NaZn2InTe4 (I-42m, No. 121) by HSE06+D3 => calculated minimum direct band gap 2.07 eV, crystallographic density Dx 5.15 g/cm3, energy above the convex hull of competing phases 75 meV/atom
Ca4SiN4 (P21/c) by HSE06 => calculated minimum direct band gap 2.46 eV
MoTe2 (P63/mmc) by HSE06+D3 => calculated minimum direct band gap 1.34 eV, calculated Eg (with SOC) 0.86 eV, crystallographic density Dx 8.48 g/cm3, energy above the convex hull of competing phases -120 meV/atom; vs experimental value: smallest direct gap = 1.06 eV (spectroscopic ellipsometry), band gap = 1.0 eV (2H, indirect, bulk), density = 7.8 g/cm³ (2H (α))
La2Fe2Se5 (Cmc21, No. 36) by HSE06 => calculated minimum direct band gap 1.30 eV
CdGe2I6 (P-31m, No. 162) by HSE06+D3 => calculated minimum direct band gap 2.86 eV, calculated Eg (with SOC) 2.35 eV, crystallographic density Dx 5.54 g/cm3, energy above the convex hull of competing phases 5 meV/atom
beta-pentalithium aluminate by HSE06 => calculated minimum direct band gap 6.81 eV
Ca4SmO(BO3)3 (Cm) by HSE06 (remark: 4f levels left out) => calculated minimum direct band gap 6.24 eV
CaHgSn2P4 (I-4, No. 82) by HSE06 => calculated minimum direct band gap 1.08 eV
CeAgPO (R-3m, No. 166) by HSE06 => calculated minimum direct band gap 1.11 eV
BaAgSeF (P4/nmm, No. 129) by HSE06 => calculated minimum direct band gap 2.24 eV, crystallographic density Dx 6.30 g/cm3, energy above the convex hull of competing phases -39 meV/atom
MgBeTe2 (I-42d, No. 122) by HSE06 => calculated minimum direct band gap 2.86 eV, crystallographic density Dx 4.35 g/cm3, energy above the convex hull of competing phases 39 meV/atom
hexagonal gadolinium indate by HSE06 => calculated minimum direct band gap 3.67 eV
ordered HfSe1.5S1.5 (Pm, No. 6) by HSE06 => calculated minimum direct band gap 1.37 eV
CaIn2F8 (P21/c) by HSE06 => calculated minimum direct band gap 6.52 eV
ordered PtSe0.25S0.75 (I-42m, No. 121) by HSE06 => calculated minimum direct band gap 1.60 eV
Cu2CdSnSeS3 (Cm, No. 8) by r2SCANh => calculated minimum direct band gap 0.90 eV, calculated Eg (with SOC) 0.90 eV, crystallographic density Dx 5.04 g/cm3, energy above the convex hull of competing phases 3 meV/atom
chromium sulfide chloride (Pmmn, No. 59) by HSE06 => calculated minimum direct band gap 1.88 eV
SrGa2Se2S2 (Fddd) by HSE06 => calculated minimum direct band gap 3.32 eV, calculated Eg (with SOC) 3.27 eV
Cs2PtC2 (P-3m1) by HSE06 => calculated minimum direct band gap 2.03 eV, calculated Eg (with SOC) 1.57 eV, crystallographic density Dx 5.45 g/cm3, energy above the convex hull of competing phases -6 meV/atom
RbScTe4 (P4/nbm, No. 125) by r2SCANh => calculated minimum direct band gap 1.28 eV, calculated Eg (with SOC) 0.54 eV, crystallographic density Dx 5.25 g/cm3, energy above the convex hull of competing phases 26 meV/atom
K3Bi2(BO3)3 (P21/c, No. 14) by r2SCANh => calculated minimum direct band gap 4.40 eV, calculated Eg (with SOC) 4.04 eV, crystallographic density Dx 4.43 g/cm3, energy above the convex hull of competing phases 61 meV/atom
CdGaSbTe (R3m, No. 160) by HSE06 => calculated minimum direct band gap 0.69 eV
YBiO3 (R3c) by HSE06 => calculated minimum direct band gap 4.70 eV, calculated Eg (with SOC) 4.14 eV, crystallographic density Dx 7.03 g/cm3, energy above the convex hull of competing phases 64 meV/atom; vs experimental value: YBiO3 (defective fluorite-type cubic, Fm-3m): smallest direct gap = 3.6 eV (film, spectroscopic ellipsometry and optical transmission)
ZnGaPS (R3m, No. 160) by r2SCANh => calculated minimum direct band gap 2.94 eV, calculated Eg (with SOC) 2.80 eV, crystallographic density Dx 4.12 g/cm3, energy above the convex hull of competing phases 27 meV/atom
Li2Zn3F8 (C2/m, No. 12) by HSE06 => calculated minimum direct band gap 7.16 eV
ordered Ga0.5Al0.5As0.5P0.5 (R3m, No. 160) by HSE06+D3 => calculated minimum direct band gap 2.27 eV, crystallographic density Dx 4.02 g/cm3, energy above the convex hull of competing phases 34 meV/atom
Li7Ti12NbO30 (R3, No. 146) by r2SCANh => calculated minimum direct band gap 4.11 eV, calculated Eg (with SOC) 4.08 eV, crystallographic density Dx 3.85 g/cm3, energy above the convex hull of competing phases 28 meV/atom
cesium hydrosulfide (I4/m, No. 87) by r2SCAN+rVV10 => calculated minimum direct band gap 3.83 eV
NiRuSe4 (P21/c, No. 14) by r²SCAN => calculated minimum direct band gap 0.31 eV
Bi2Ti4O11 (C2/m) by HSE06 => calculated minimum direct band gap 4.02 eV, calculated Eg (with SOC) 3.43 eV, crystallographic density Dx 6.33 g/cm3, energy above the convex hull of competing phases 2 meV/atom; vs experimental value: Bi2Ti4O11 (C2/c): density = 6.1 g/cm³ (single crystal, pycnometric); Bi2Ti4O11 (monoclinic, C2/c): optical gap = 3.24 eV (powder, UV-Vis diffuse reflectance)
MgGa2SiN4 (I-42m, No. 121) by r2SCAN+rVV10 => calculated minimum direct band gap 3.54 eV
scandium oxyorthosilicate (P21/c, No. 14) by HSE06 => calculated minimum direct band gap 6.22 eV